First-principles data

Within rev-vdW-DF2, orthorhombic SeSi₂ (Cmcm) is found to have a density of 3.27 g/cm³ and an energy above competing phases of 44 meV/atom.

cubic Ga₂NSc₆ (Fm3̄m) was studied in DFT (r2SCAN), where its volume equals 18.8 Å³/atom.

Within r²SCAN+rVV10, orthorhombic Al₅Sb₃Te₃ (Pmm2) is found to have a magnetic moment of 0.00 μB/atom.

V(BF4)2 (C2/m) was studied in r²SCAN+U+rVV10 (remark: the magnetic order is undecided), where its largest atomic moment equals 2.30 μB, its magnetisation equals 0.28 T and its lead of parallel spins over the best other order equals 0.0 meV per magnetic atom.

Within DFT (r2SCAN), tetragonal Cd₂CuGaTe₄(110) surface (I4̄2m) is found to have a surface energy of 0.30 J/m2.

Within r²SCAN+D4, hexagonal GeSb₄Te₇ is found to have a volume of 31.9 Å³/atom.

tetragonal Mn₂Pt₉Ta (P4/mmm) was studied in DFT (r2SCAN), where its shear modulus equals 97 GPa and its Young's modulus equals 257 GPa.

Within the RPA on formation and cohesion (on r²SCAN's orbitals), cubic Cu₄InSc (F4̄3m) is found to have a cohesive energy by the RPA of 3.54 eV per atom.

orthorhombic CoSi₂Th₃ (Pnma) was studied in DFT (r2SCAN), where its shear modulus equals 41 GPa and its Young's modulus equals 105 GPa.

Within r²SCAN+rVV10, rhombohedral Sb₂SiTe₄ (R3̄m) is found to have a volume of 30.3 Å³/atom.

tetragonal AsCaGeNi₂(001) surface (I4mm) (NSP calculation) was studied in DFT (r2SCAN), where its surface energy equals 1.09 J/m2.

MgV4O8 (Imm2) was studied in r²SCAN+U, where its magnetic moment equals 0.00 μB/atom.

The (11-20) surface of KLiSO4 (P31c) was studied in r²SCAN+rVV10, where its surface energy equals 0.53 J/m2.

monoclinic AlO₉Ta₃ (C2/c) was studied in DFT (r2SCAN), where its volume equals 13.7 Å³/atom.

Within r²SCAN+U, monoclinic AgF₆Ni₃O₂ (P2/m) (remark: the magnetic order is undecided) is found to have a magnetic moment of 0.00 μB/atom.

Within anisotropic Eliashberg theory in r²SCAN, A15 Mo3Ge (Pm-3n) is found to have a superconducting temperature by anisotropic Eliashberg theory in r2SCAN of 1.3 K. In experiments on it, the superconducting temperature is 1.43 K.

monoclinic C₃Nb₂Ti (C2/c) was studied in DFT (r2SCAN), where its formation energy equals -0.78 eV/atom.

Within DFT (r2SCAN), the (10-11) surface of TiRu3Be8 (P3m1) is found to have a surface energy of 2.89 J/m2.

Within DFT (r2SCAN), monoclinic Ba₂CaP₆Si₄ (P2₁/m) (NSP calculation) is found to have a formation energy of -0.78 eV/atom.

Within DFT (r2SCAN), orthorhombic AgBa₂O₃ (Immm) is found to have a volume of 18.2 Å³/atom.

orthorhombic F₄O₃P₂(110) surface (Cmcm) was studied in r²SCAN+rVV10 (remark: perhaps lowered by a distortion), where its surface energy equals 0.11 J/m2.

Within r²SCAN+U, monoclinic MoO₄W (P2₁/c) is found to have a density of 8.11 g/cm³, an energy above competing phases of 38 meV/atom and a states at Fermi level of 0.08 per eV per atom.

The (210) surface of pyrite-type NiAs2 (Pa-3) (no spin) was studied in DFT (r2SCAN), where its work function equals 4.96 eV.

Within G0W0 from r²SCAN (with r²SCAN's spin-orbit coupling added), monoclinic Cd₂Hg₂S₃Te (C2) is found to have a calculated least direct gap by G0W0 with spin-orbit coupling of 0.96 eV and a calculated excess of the least direct gap over the band gap by G0W0 with spin-orbit coupling of 0.00 eV.

α-quartz GeO₂ was studied in DFT (r2SCAN), where its shear modulus equals 27 GPa and its Young's modulus equals 67 GPa. When GeO2 (amorphous, vitreous) is measured, the Young's modulus is 43.3 GPa (298 K). When GeO2 (tetragonal, P42/mnm) is measured, the shear modulus is 150 GPa.

tetragonal AsTiZr(112) surface (I4/mmm) was studied in DFT (r2SCAN), where its surface energy equals 1.72 J/m2.

NaAsTe2 (C2) was studied in r²SCAN+rVV10 (remark: the crystal is unstable), where its energy to give off solid Te equals 0.02 eV per Te atom.

Within r²SCAN+rVV10, monoclinic Cu₂Te₃Ti (C2/m) is found to have a bulk modulus of 51 GPa.

Within hybrid DFT (HSE06), monoclinic Au₂Y₅ (C2/c) is found to have a calculated band gap of 0.00 eV.

monoclinic FKS₂Zr (P2₁/m) was studied in r²SCAN+rVV10, where its shear modulus equals 19 GPa and its Young's modulus equals 48 GPa.

Within DFT (r2SCAN), ScFeGe2 (Pbam) is found to have a density of 6.50 g/cm³, an energy above competing phases of 9 meV/atom, a cohesive energy of 4.59 eV/atom and a states at Fermi level of 0.44 per eV per atom.

Within hybrid DFT (HSE06), orthorhombic HfN₄Zr₂ (Pnma) is found to have a magnetic moment of 0.00 μB/atom.